Simulation summary

- Ga2Mg2S2Se3 (P-3m1): r2SCAN+D3(BJ) lowest zone-center optical phonon frequency (negative if imaginary) 34.59 1/cm
- Br6CaNa2Pb (R3): LC-ωPBE+SOC calculated min. direct gap 8.814 eV, shear modulus (VRH average) 8.22 GPa, E_Hill 21.85 GPa, C11 30.90 GPa, C12 16.34 GPa, C13 16.87 GPa
- C2Sc3Se2Y (P3m1): SevenNet-0 (machine-learned potential) (remark: without LO-TO splitting) top zone-centre optical mode 467 1/cm
- AgLa (Pm-3m): DFT-LDA density of electronic states g(E) within roughly 0.2 eV on either side of the Fermi level 1.064 states/eV per atom, average electron speed at the Fermi level 4.753 10⁵ m/s
- Mg2BiN (R-3m): DFT-LDA K0 79 GPa
- Mg2SbN (R-3m): optB86b-vdW density of electronic states g(E) within roughly 0.2 eV on either side of the Fermi level 0.132 states/eV per atom
- Be2Zn2Se3S (Cm): HSE06 hybrid DFT calculated VBM–CBM gap 3.47 eV
- BaCuIn (P-6m2): HSE06 hybrid DFT θD from elastic constants 151.4 K
- SnGe4Se4Te (R3m), +1.5% biaxial strain in the (0001) plane: r2SCAN meta-GGA lowest zone-center optical phonon frequency (negative if imaginary) 32.24 1/cm
- PdRhVW (Pmmm): DFT (PBEsol) density of electronic states g(E) within roughly 0.2 eV on either side of the Fermi level 0.605 states/eV per atom, average electron speed at the Fermi level 5.189 10⁵ m/s, shear modulus (VRH average) 139.3 GPa, E_Hill 357.3 GPa, Poisson's ratio from the Hill-averaged bulk and shear moduli 0.282, longitudinal wave velocity of the polycrystalline aggregate 5.903 km s⁻¹
- O8SiSn3 (Immm): DFT (PBEsol) hole conductivity effective mass (directional harmonic mean) 1.380 m0, shear modulus (VRH average) 90.87 GPa, E_Hill 237.5 GPa, Poisson's ratio from the Hill-averaged bulk and shear moduli 0.306, longitudinal wave velocity of the polycrystalline aggregate 7.127 km s⁻¹
- HfSe4Sr2 (I4/mmm), at the lattice parameters of Ba2HfSe4: HSE06 hybrid DFT calculated VBM–CBM gap 1.12 eV
- MnS2 (P-3m1): DFT-LDA net magnetization 0.71 Bohr magnetons per atom
- cubic perovskite BaMoO3 (Pm-3m), -3% [111] uniaxial strain: r2SCAN meta-GGA lowest zone-center optical phonon frequency (negative if imaginary) 139.9 1/cm
- Nb5Pd (Cmmm): DFT (PBEsol) density of electronic states g(E) within roughly 0.2 eV on either side of the Fermi level 0.846 states/eV per atom
- Al6As5Sb (P-4m2), at 2 GPa: r2SCAN meta-GGA V/N 23.3 Å3/atom
- Pd3Si3Ti2Zr (P3m1): DFT (PBEsol) K0 156 GPa
- NaLiSe (R-3m): DFT-LDA E_f -1.06 eV per atom
- Ga7Sb5As2 (R3m), at 2 GPa: DFT (PBEsol) V/N 26.0 Å3/atom
- beryllium selenide (P4/nmm): r2SCAN+D3(BJ) lowest zone-center optical phonon frequency (negative if imaginary) 138.2 1/cm
- AcInSe2 (P21/m), at the lattice parameters of AcInTe2: r2SCAN meta-GGA (remark: without LO-TO splitting) top zone-centre optical mode 158 1/cm
- MoRuTi2 (Fm-3m): HSE06 hybrid DFT K0 215 GPa
- GaTiZnZr (I-4m2): DFT (PBEsol) K0 121 GPa
- TiRhCu2 (P4/nmm): r2SCAN meta-GGA density 8.668 g/cm3, mean nearest-neighbour (NN) spacing 2.516 Å, lattice parameter along the a axis 3.121 Å, lattice parameter c 10.93 Å, mean bond length between the Rh site and its 10 nearest neighbours 2.643 Å
- zincblende copper(II) oxide, -1.2% [110] uniaxial strain: DFT (PBEsol) V/N 11.0 Å3/atom [lab value: unstrained CuO (C2/c): volume 10.13 Å³/atom (diffraction)]
- AgBaCu (Amm2): optB88-vdW (remark: doubtful: it includes the strain energy of another functional's geometry) mixing enthalpy with respect to P6/mmm BaAg2 and P6/mmm BaCu2 18.99 meV per atom
- K2SSe3SnTh (Pm): r2SCAN+D3(BJ)-ATM effective mass of electrons 0.94 m0
- scandium oxysulfide (P-3m1), -4.5% [0001] uniaxial strain: N12 calculated VBM–CBM gap 2.29 eV
- LaAg3Al2 (P6/mmm): DFT (PBEsol) phonon contribution to the basal-plane electrical resistivity at 300 K 43.87 μΩ·cm, ρc (phonon-limited, 300 K) 28.88 μΩ·cm, electron-phonon interaction constant lambda 0.598, electron mean free path at 300 K 4.432 nm
- Mo2NbW (Imm2): r2SCAN+SOC density of electronic states g(E) within roughly 0.2 eV on either side of the Fermi level 0.440 states/eV per atom, average electron speed at the Fermi level 7.427 10⁵ m/s
- TeO2 (P212121): HSE06+BSE BSE refractive index at 589 nm 2.416 [lab value: TeO2 (amorphous): refractive index 2.2 (at 589 nm)]
- copper (Fm-3m), +1% [110] uniaxial strain: HISS density of electronic states g(E) within roughly 0.2 eV on either side of the Fermi level 0.209 states/eV per atom, average electron speed at the Fermi level 15.54 10⁵ m/s